crystal, space group, case, functional, remark, result, measured
Sr2PdLiAs2, "P-6m2, #187", +1% [010] uniaxial strain, r2SCAN, -, "near-Fermi-level density of states (DOS, window half-width ≈ 0.2 eV) 0.476 states/eV per atom; energy difference ΔE with respect to the unstrained lattice 0.762 meV/atom; axial stress under uniaxial loading (tensile positive) 1.075 GPa", -
LaHfPO6, "P312, #149", -, PBEsol, -, Debye temperature ΘD from the average sound velocity 447.9 K, -
EuNiCd4, "Cmcm, #63", -, PBE+U, -, lattice constant a 4.401 angstrom; b 16.71 angstrom; length of lattice vector c 7.631 angstrom, -
Sn2TiSe3Te3, "Cm, #8", -, HSE06, -, calculated E_gap 0.0 eV, -
Cd2Zn3Ga3, "R32, #155", "(0001) biaxial strain, ε = +1%", r2SCAN, doubtful, "near-Fermi-level density of states (DOS, window half-width ≈ 0.2 eV) 0.324 states/eV per atom", -
Sr4TiRuO8, Cmmm, -, PBEsol, -, E_form -2.7 eV atom⁻¹, -
RbGeO, "I4/mmm, #139", at 2 GPa, vdW-DF2, -, "near-Fermi-level density of states (DOS, window half-width ≈ 0.2 eV) 0.200 states/eV per atom", -
Ti3Bi2Sb, "Cmcm, #63", at the lattice parameters of Hf3Bi2Sb, r2SCAN, -, "near-Fermi-level density of states (DOS, window half-width ≈ 0.4 eV) 0.799 states/eV per atom", -
BaAuAlF6, "P312, #149", at 1.5 GPa, PBEsol, -, atomic volume 16 Å^3/atom, -
ordered NaIn0.5Ga0.5Te2, "I-42m, #121", -, PBEsol, -, C44 -0.79 GPa, -
C7H5BrO2, "P2_1, #4", -, r2SCAN+rVV10, -, E_form -0.2 eV atom⁻¹, -
TaV2, "Cmmm, #65", -, PET-OMat-S (machine-learned potential), -, atomic volume 15 Å^3/atom, TaV2 (Fd-3m): volume 15.29 Å³/atom (diffraction)